{"formula": "Zn2Hg2MgSe5", "sg": "Imm2", "xc": "HSE06 hybrid DFT", "calculated band gap [eV]": 1.10}
{"formula": "Sn2Ge9Si", "sg": "P3m1", "xc": "r2SCAN meta-GGA", "calculated band gap [eV]": 0.00}
{"formula": "PtTi4", "sg": "R-3m", "case": "on the lattice of V4Pt", "xc": "HSE06 hybrid DFT", "calculated band gap [eV]": 0.00}
{"formula": "Sr2Mg2Pd2SnGe3", "sg": "C2", "xc": "HISS", "calculated band gap [eV]": 0.00}
{"formula": "GeS2", "sg": "Pna21", "xc": "DD-RSH-CAM", "calculated band gap [eV]": 4.05, "measured": "GeS2 (phase not stated): band gap 3.4 eV"}
{"formula": "In4Ag2Sc", "sg": "P4/mmm", "xc": "GGA-PBEsol", "calculated band gap [eV]": 0.00}
{"formula": "CuNiSr2As2", "sg": "P-6m2", "xc": "GAM", "calculated band gap [eV]": 0.00}
{"formula": "Al2Ni2VTa", "sg": "P-4m2", "xc": "PBEsol+DMFT", "calculated band gap [eV]": 0.00}
{"formula": "ZnMgO2", "sg": "P4/nmm", "case": "2 + 2 superlattice", "xc": "evGW@r²SCAN", "calculated band gap [eV]": 5.10, "measured": "ZnMgO2 (alloy, P63mc): band gap 4.5 eV (film)"}
{"formula": "Ga2Au2MgSr", "sg": "P-3m1", "xc": "HSE06 hybrid DFT", "calculated band gap [eV]": 0.00}
{"formula": "NiCo", "sg": "Pm-3m", "xc": "HSE06 hybrid DFT", "calculated band gap [eV]": 0.00}
{"formula": "Ga3Co2Mn", "sg": "P4/mmm", "case": "-3.6% biaxial strain in the (110) plane", "xc": "DFT-LDA", "calculated band gap [eV]": 0.00}
{"formula": "HgZnS2", "sg": "I-42d", "xc": "GW (G0W0@HSE06)", "calculated band gap [eV]": 1.87}
{"formula": "MoVTaS6", "sg": "P3m1", "xc": "mBEEF", "calculated band gap [eV]": 0.00}
{"formula": "WMoSn", "sg": "I4/mmm", "case": "+1% biaxial strain in the (001) plane, other dimensions held", "xc": "r2SCAN meta-GGA", "calculated band gap [eV]": 0.00}
{"formula": "Ru2TiCN2", "sg": "Cm", "xc": "rev-vdW-DF2", "calculated band gap [eV]": 0.00}
{"formula": "Y2NiZnSi2", "sg": "Pmm2", "xc": "AM05", "calculated band gap [eV]": 0.00}
{"formula": "SnZrO4", "sg": "I41/a", "xc": "HSE06 hybrid DFT", "calculated band gap [eV]": 5.01}
{"formula": "Ga2AuBaSi", "sg": "I4mm", "xc": "r2SCAN meta-GGA", "calculated band gap [eV]": 0.00}
{"formula": "KIO3", "sg": "Pmn21", "xc": "HSE06 hybrid DFT", "calculated band gap [eV]": 3.50, "measured": "KIO3 (P1): optical gap 4.02 eV (single crystal, 298 K, optical absorption edge)"}
{"formula": "AlGa2PAs2", "sg": "I-4m2", "case": "+1.6% biaxial strain in the (001) plane", "xc": "HSE06 hybrid DFT", "calculated band gap [eV]": 1.93}
{"formula": "CsTaO3", "sg": "Pm-3m", "xc": "HSE06 hybrid DFT", "calculated band gap [eV]": 3.02}
{"formula": "VCdAg2Te4", "sg": "I-42m", "case": "-1% uniaxial strain along [001]", "xc": "HISS", "remark": "doubtful: it relaxed to a cell whose proportions differ from the given one's by over 8%", "calculated band gap [eV]": 0.00}
{"formula": "Ti2PbSnO6", "sg": "P4mm", "xc": "HSE06 hybrid DFT", "calculated band gap [eV]": 2.37}
{"formula": "YAP (AlYO3)", "case": "-0.8% biaxial strain in the (001) plane", "xc": "r2SCAN meta-GGA", "calculated band gap [eV]": 6.19}
{"formula": "ScN", "sg": "P-6m2", "xc": "HSE06 hybrid DFT", "calculated band gap [eV]": 0.96, "measured": "ScN (Fm-3m): band gap 0.9 eV"}
{"formula": "RbFrSe4", "sg": "C2/m", "xc": "AM05+SOC", "calculated band gap [eV]": 0.00}
{"formula": "Cu4Ca2Te3Se", "sg": "Cm", "xc": "HSE06 hybrid DFT", "calculated band gap [eV]": 1.60}
{"formula": "SrCa5Se6", "sg": "C2/m", "xc": "r2SCAN meta-GGA", "calculated band gap [eV]": 2.54}
{"formula": "delafossite PdCoO2", "sg": "R-3m", "case": "+1.6% biaxial strain in the (10-10) plane, other dimensions held", "xc": "HSE06 hybrid DFT", "calculated band gap [eV]": 0.00, "measured": "unstrained PdCoO2 (R-3m): band gap 0 eV (a metal, no gap)"}
{"formula": "LaYSbBi", "sg": "Cm", "xc": "optB88-vdW", "calculated band gap [eV]": 0.00}
{"formula": "Hg2Te2Se3S", "sg": "Cm", "case": "-0.75% biaxial strain in the (001) plane", "xc": "EV93", "calculated band gap [eV]": 0.66}